compound & symmetry & system & method & theoretical smallest direct gap [eV] & experimental value \\
\hline
rutile TiO2 & P42/mnm & +1% uniaxial strain along [001] & HSE & 3.300 & unstrained TiO2 (rutile, P42/mnm): smallest direct gap = 3.2 eV \\
2H-WSSe & - & (0001) plane strained biaxially by +2% & optB88-vdW & 1.381 & WSSe (alloy, P63/mmc): optical gap = 1.77 eV (1 layer, micro-photoluminescence peak) \\
orthorhombic ordered Ge$_{0.5}$Si$_{0.5}$O$_2$ & No. 65 & - & WC & 3.029 & - \\
Ga2AlN3 & P3m1 & - & HSE06@PBE & 3.763 & Ga2AlN3 (alloy, P63mc): band gap = 4.09 eV (film, photoluminescence peak) \\
gallium arsenide & - & (001) plane strained biaxially by -3% & PBEsol0 & 1.868 & unstrained GaAs (cubic, F-43m): band gap = 1.4 eV (298 K) \\
monoclinic ordered ZnGe$_{0.5}$Si$_{0.5}$N$_2$ & No. 4 & (100) plane strained biaxially by +4.5%, remaining dimensions unchanged & GGA-PBE & 1.829 & - \\
monoclinic magnesium cadmium oxide (MgCd$_5$O$_6$) & No. 8 & - & HSE06@PBE & 1.356 & - \\
Pb2ZrTiO6 & R3m & - & HSE03 & 4.038 & - \\
hexagonal cesium magnesium chloride & No. 194 & (0001) plane strained biaxially by -4.5% & LDA & 5.538 & unstrained CsMgCl3 (P63/mmc): band gap = 8.5 eV \\
tetragonal strontium titanium lead oxide (Sr$_2$TiPbO$_6$) & No. 87 & - & GW (G0W0@PBE) & 2.554 & - \\
orthorhombic strontium magnesium hydride (SrMgH$_4$) & No. 36 & pressure: 2 GPa & mBJ & 4.845 & - \\
rhombohedral barium titanate & - & (0001) plane strained biaxially by +3% & GGA-PBE & 3.248 & unstrained BaTiO3 (tetragonal, P4mm): smallest direct gap = 3.13 eV (single crystal, 298 K, from k^2 extrapolation, optical absorption edge) \\
HfZrO4 & Pmmn & -1.6% biaxial strain in the (001) plane & HSE06@PBE & 6.366 & - \\
cubic strontium fluoride & - & (110) plane strained biaxially by -2% & GGA-PBEsol & 6.990 & - \\
YInO3 & R32 & - & GGA-PBE & 2.724 & - \\
orthorhombic hafnium tin oxide (HfSnO$_4$) & No. 65 & - & HSE06@PBE & 4.196 & - \\